Simulation summary

Within PET-OMAD-S (machine-learned potential), the hafnium zirconium vanadium nitride Hf$_{2}$Zr$_{3}$VN$_{6}$ [#156] is found to have a lowest zone-center optical phonon frequency (negative if imaginary) of 67.98 1/cm.

Within r2SCAN, the zirconium vanadium nitride ZrVN$_{2}$ [#123] (remark: doubtful) is found to have a magnetic moment of 0.51 Bohr magnetons per atom.

the cesium rubidium yttrium fluoride Cs$_{2}$RbYF$_{6}$ [#225] was studied in r2SCAN (remark: doubtful), where its hole effective mass (harmonic mean over directions) equals 2.112 mₑ.

Within PBE+D3(BJ), Sn$_{4}$S$_{7}$Se [#8] (-1% uniaxial strain parallel to [001]) is found to have an atomic volume of 22.8 A^3/atom.

Within PBE, As [Pm-3m] is found to have a bulk modulus B$_{0}$ of 80 GPa. Measurements on As (R-3m) find a bulk modulus of 41.2 GPa (single crystal, single-crystal X-ray diffraction in helium at room temperature).

Within r2SCAN, SbGaSe$_{2}$Te [#160] (remark: doubtful: it includes the strain energy of another functional's geometry) is found to have an E$_{form}$ of -0.27 eV/atom.

the yttrium lutetium chloride YLuCl$_{6}$ [#5] (-0.5% uniaxial strain parallel to [100]) was studied in PBE0, where its calculated band gap equals 6.81 eV.

Within PBE, the gallium nitride GaN (+2% equibiaxial strain in (0001)) is found to have a total (electronic + ionic) dielectric constant of 11.6. In experiments on unstrained GaN (2H, P63mc), the static permittivity is 8.9.

Ga2SbAs [C2/m] was studied in PBEsol, where its mean bond length between the Sb site and its 4 nearest neighbours equals 2.641 Å.

Within PET-OMat-S (machine-learned potential), Al$_{3}$AsSb$_{2}$ [#115] is found to have a G$_{Hill}$ of 31.15 GPa, a Hill Young's modulus E$_{H}$ of 78.35 GPa, an elastic constant C$_{11}$ of 101.0 GPa, an elastic constant C$_{12}$ of 21.54 GPa, an elastic constant C$_{13}$ of 39.57 GPa and an elastic constant C$_{33}$ of 82.11 GPa.

the vanadium molybdenum sulfide V$_{2}$MoS$_{6}$ [#136] was studied in LDA+U, where its D(E) averaged from about 0.4 eV below to about 0.4 eV above E$_{F}$ equals 0.660 states/eV per atom.

GeSc2Te4 [I-4m2] was studied in PBEsol, where its mass density equals 5.717 g/cc, its average nearest-neighbor distance ⟨d$_{NN}$⟩ equals 2.881 Å, its a-axis lattice constant equals 5.822 Å, its c-axis length equals 11.53 Å and its mean bond length between the Sc site and its 6 nearest neighbours equals 2.900 Å.

AgNiSiO4 [P212121] was studied in PBE+U, where its a-axis lattice constant equals 7.282 Å, its b-axis lattice constant equals 7.321 Å and its c-axis length equals 7.472 Å.

Within LDA, InN [F-43m] (-1% uniaxial strain along [111]) is found to have an E$_{strained}$ − E$_{unstrained}$ of 0.970 meV/atom and a uniaxial tensile stress (negative in compression) of -2.038 GPa.

Within PBE, B1 ZrN (biaxially strained by +3% in the (001) plane, cell otherwise fixed) is found to have a lowest zone-center optical phonon frequency (negative if imaginary) of 397.7 1/cm.

Within PW91, BiGeSbTe₄ [No. 119] (under 2 GPa) is found to have an atomic volume of 32.5 A^3/atom.